{"compound": "Ga2NAs", "space_group": "No. 160", "method": "MACE-MPA-0 (machine-learned potential)", "volume [Å³ per atom]": 17.3}
{"compound": "LiZnP", "space_group": "No. 216", "method": "DFT (PBE)", "volume [Å³ per atom]": 15.8, "measured": "volume 16.08 Å³/atom (diffraction)"}
{"compound": "β-GeTe", "method": "PET-MAD-S 1.6 (machine-learned potential)", "volume [Å³ per atom]": 26.7, "measured": "volume 27.27 Å³/atom (diffraction)"}
{"compound": "ZrGe2SiO8", "space_group": "No. 6", "method": "CHGNet 0.3.0 (machine-learned potential)", "volume [Å³ per atom]": 10.1}
{"compound": "Zn4SeS3", "space_group": "No. 215", "method": "RPBE", "volume [Å³ per atom]": 21.7}
{"compound": "Pb2ZrSnO6", "space_group": "No. 25", "method": "MACE-MPA-0+D3(BJ) (machine-learned potential)", "volume [Å³ per atom]": 14.4}
{"compound": "wurtzite GaP", "space_group": "No. 186", "method": "DFT (PBE)", "volume [Å³ per atom]": 20.9, "measured": "GaP (F-43m): volume 20.24 Å³/atom (diffraction)"}
{"compound": "WMoSe2Te2", "space_group": "No. 31", "method": "PET-OMat-S+D3(BJ) (machine-learned potential)", "volume [Å³ per atom]": 23.0}
{"compound": "Ta5WNb2C6", "space_group": "Pm", "method": "PET-OMat-S (machine-learned potential)", "volume [Å³ per atom]": 12.4}
{"compound": "Cu2ZrPd", "space_group": "No. 123", "method": "PET-OMat-S (machine-learned potential)", "volume [Å³ per atom]": 15.4}
{"compound": "Cd4HgTe2Se3", "space_group": "Cm", "method": "Stillinger-Weber (force field)", "volume [Å³ per atom]": 30.1}
{"compound": "SiO2", "space_group": "No. 82", "method": "SevenNet-l3i5 (machine-learned potential)", "volume [Å³ per atom]": 16.7, "measured": "SiO2 (P3221): volume 13.03 Å³/atom (diffraction)"}